When Tl4I3Br (space group Pm-3m) is calculated with the Wannier-Mott model (on r2SCAN's masses and permittivity), the effective Bohr radius of the Mott-Wannier exciton is 19.1 angstrom and the exciton binding energy in the hydrogenic Wannier model is 0.067 eV.
We ran linear response in r2SCAN on Pd1 Rh3 Sr2 (space group R-3m) and found that its λ$_{ep}$ (r2SCAN) is 0.52.
When As1 Br6 Sb1 (space group R3) is calculated with r2SCAN+D3, the average electron effective mass is 1.06 m0.
When LuPdZn (space group P-62m) is calculated with isotropic Eliashberg theory in PBEsol, the isotropic Eliashberg T$_{c}$ is 1.6 K.
We ran r2SCAN, for the best-conducting or the mean polarisation on Al1 N5 Zr4 (space group P3m1) and found that its lowest plasmon resonance energy (max-conductivity or avg. polarization) is 2.89 eV.
We ran PBEsol on Li2PdPb (space group F-43m) and found that its coherence length ξ of the defect-free superconductor is 1993 nm, its electron–phonon coupling constant times mean square phonon energy is 143 meV², its clean-limit London penetration depth is 35 nm and its Allen–Dynes logarithmic average frequency is 8.7 meV.
When K2Ga2O(BO3)2 (space group P321) is calculated with r2SCAN+rVV10, the heat of formation is -2.36 eV atom⁻¹.
We ran HSE06 on Na2CdSnS4 (space group I-42m) and found that its calculated lowest direct bandgap is 2.73 eV.
We ran r2SCAN on Ni12 P5 (space group I4/m) and found that its integrated solar absorptance A$_{sol}$ of an optically flat surface is 44 %, its plasmonic quality factor −ε$_{1}$/ε$_{2}$ at 633 nm is 0.15, its reflectivity at 633 nm is 55 %, its 633 nm reflectivity contrast between light polarizations is 4 points, its ratio of the second-largest to the largest principal plasma energy is 0.84 and its visible light transmission (VLT) at 10 nm film thickness is 28 %.
We ran r2SCAN on Ca1 Ge2 Pd2 (space group P4/nmm) and found that its heat of formation is -0.70 eV atom⁻¹.
We ran r2SCAN, from the optical spectrum on H2 Li2 Lu5 Te6 (space group P-3m1) (wavelength: 633, thickness: 10) and found that its Drude plasma frequency is 3.02 eV.
When YCo2Si2 (space group I4/mmm) is calculated with PBEsol, the phonon-limited resistivity along the most conductive direction at room temperature is 9.78 μΩ·cm, the resistivity anisotropy ρ$_{max}$/ρ$_{min}$ is 1.79, the ρ$_{ph}$(77 K) from Ziman's resistivity formula is 1.45 μΩ·cm, the temperature coefficient of resistivity (TCR) due to electron-phonon scattering at room temperature is 0.40 % per K, the Drude scattering time τ at room temperature is 22.3 fs and the plasma frequency (PBEsol) is 3.98 eV.
When Pd3 Th1 (space group Pm-3m) is calculated with PBEsol, the electron-phonon resistivity at 300 K is 22.6 μΩ·cm.
We ran r2SCAN on B4 Rh1 Ru3 Ta2 (space group P1) and found that its maximum magnetic moment on an individual atom is 0.26 Bohr magnetons, its μ_0M_s is 0.07 T, its magnitude of the spin polarization at the Fermi level is 34 % and its FM stabilisation energy against the most favourable competing order is 3 meV per magnetic atom.
We ran r2SCAN on Sr3SnS4 (space group Fmm2) and found that its calculated band gap E$_{g}$ is 1.87 eV.
When Cs2 Se3 Te1 (space group Cm) is calculated with r2SCAN+rVV10, the ρ$_{calc}$ is 4.30 g/cm3 and the cohesion energy is 2.87 eV atom⁻¹.
When Na5 Pd1 Sb2 (space group R-3m) is calculated with r2SCAN, the heat of formation is -0.48 eV atom⁻¹.
When Cl2 Nb1 S2 (space group P-1) is calculated with r2SCAN+rVV10, the heat of formation is -1.28 eV atom⁻¹.
When Ag4ICl5 (space group C2/m) is calculated with r2SCAN+D4, the mean atomic volume is 23.3 Å^3/atom.
When NaSr2Cu2I2 (space group P-6m2) is calculated with r2SCAN, the calculated band gap E$_{g}$ is 0.00 eV.
We ran r2SCAN with spin-orbit coupling on Mg1 Pb3 Te5 Zn1 (space group R3m) and found that its VBM k-linear spin-splitting strength (r2SCAN+SOC) is 2.39 eV Å and its ΔE$_{valley}$ (VBM, r2SCAN) is 0.000 meV.
In experiments on Cs2 F6 Pd1 (Fm-3m), the volume is 20.25 Å³/atom (diffraction). When Cs2 F6 Pd1 (space group Fm-3m) is calculated with r2SCAN, the mean atomic volume is 20.3 Å^3/atom.
We ran r2SCAN on B2 TiOs and found that its heat of formation is -0.81 eV atom⁻¹.
We ran r2SCAN on NaZn4AsTe3 (space group P63mc) and found that its heat of formation is -0.54 eV atom⁻¹.